First-principles data

Compound  Symmetry  Case  Theory  Remark  Result  lab value
cubic NaBrO3  P213  -  PBE0  of the electrons alone, at long wavelengths  refractive index (RI) 1.57; n_max − n_min 0.000  refractive index = 1.617 (single crystal, at 589 nm, 298 K)
MnP-type NiSi  Pnma  -  revPBE  -  C33 221 GPa; C44 102 GPa; C66 122 GPa  -
rhombohedral Sn4As3  R-3m  -  PBE+D3  the same as without the splitting, since it is a metal in PBE+D3  ω_max(Γ) with LO-TO splitting 167 cm^-1  -
perovskite LaRhO3  -  -  HSEsol  -  lattice parameter a 5.651 Å; b lattice parameter 7.808 Å; lattice constant c 5.456 Å  a = 3.94 Å (perovskite type, on the paper's own axes)
hexagonal Laves phase ScOs2  -  -  AM05  -  lattice parameter a 5.158 Å; lattice constant c 8.433 Å  a = 5.179, c = 8.484 Å (C14)
CaCu5-type LaNi5  -  -  rVV10  -  cell volume per atom 14.7 Å³ per atom  volume = 14.42 Å³/atom (diffraction)
GaN  -  -  revTPSS  -  bulk modulus K 183 GPa  bulk modulus = 210 GPa (wurtzite, 300 K, adiabatic, from the measured elastic constants)
α-Zr  -  -  LDA  -  compressional wave velocity vp 4.52 km/s; shear-wave speed 2.03 km/s; Debye temperature θD 243 K  longitudinal speed of sound = 4650 m/s (hexagonal, 298 K), transverse speed of sound = 2.25 km/s (polycrystal, 293 K), Debye temperature = 291 K (compiled low-temperature limit)
tetragonal BaLa2ZnO5  I4/mcm  -  LDA  -  static relative permittivity 28.9  static permittivity = 20.3 (polycrystal, microwave dielectric measurement)
geikielite (MgTiO3)  R-3  -  PBEsol  without LO-TO splitting  top zone-centre optical mode 702 cm^-1  highest zone-centre phonon = 714 cm⁻¹ (powder, 293 K, Raman spectroscopy)
YbPO4  I41/amd  -  r2SCAN+D4  in its own antiferromagnetic order  magnetic moment 0.00 μB/atom  -
trigonal RbFeMo2O8  P-3m1  -  r2SCAN+U  in its own antiferromagnetic order  magnetic moment 0.00 μB/atom  -
monoclinic NaSbS2  -  -  revPBE  -  calculated lowest direct bandgap 1.33 eV  NaSbS2 (alloy, Fm-3m): smallest direct gap = 2.0 eV (film, optical absorption)
tetragonal ZrSiS  P4/nmm  -  MS2  -  orientation-averaged shear modulus G 98.1 GPa; E (polycrystalline average) 238 GPa; ν_iso 0.212; C11 272 GPa; C12 74.2 GPa; C13 81.2 GPa  -
Cr2SiO4  Fddd  -  r2SCANh  -  calculated lowest direct bandgap 3.58 eV  -
tetragonal Na3PS4  P-421c  -  B3LYP  the highest polar mode's  frequency of the q = 0 transverse optical mode 550 cm^-1  -
rhombohedral Zn2GeO4  -  on the r2SCAN structure  CAM-B3LYP  -  calculated VBM–CBM gap 7.19 eV  band gap = 4.4 eV (powder, diffuse reflectance)
monoclinic Pb4(BO3)2(SO4)  P21/c  on the r2SCAN structure  r2SCAN with independent particles and HSE06's gap, where absorption reaches 1 per μm  by direct transitions alone, 0.30 eV above the indirect gap  calculated optical energy gap 4.51 eV  band gap = 4.03 eV (monoclinic)
defect stannite HgIn2Te4  -  -  PBE  -  static relative permittivity 16.8  static permittivity = 11.06 (defect stannite, single crystal, in the basal plane, 300 K, infrared reflectivity)
cubic V  Im-3m  -  PBE+D3  -  C33 297 GPa; C44 24.4 GPa; C66 24.4 GPa  C44 = 42.6 GPa (bcc, 298 K)
rhombohedral LuFe2O4  R-3m  -  AM05  in its own antiferromagnetic order  magnetic moment 0.00 μB/atom  net moment = 0.414 μB/atom (a saturated moment, from the magnetisation)
titanite (CaTiSiO5)  C2/c  -  r2SCAN+D4  -  orientation-averaged shear modulus G 75.2 GPa; E (polycrystalline average) 191 GPa; ν_iso 0.270; C11 215 GPa; C12 81.5 GPa; C13 66.5 GPa  -
hessite (Ag2Te)  -  -  r2SCAN+D4  -  calculated VBM–CBM gap 0.00 eV  band gap = 0.06 eV
farringtonite Mg3(PO4)2  -  -  HSE06  -  formation energy from the elements -2.75 eV per atom  formation enthalpy = -3780 kJ/mol (powder, 298 K, tabulated thermochemical value)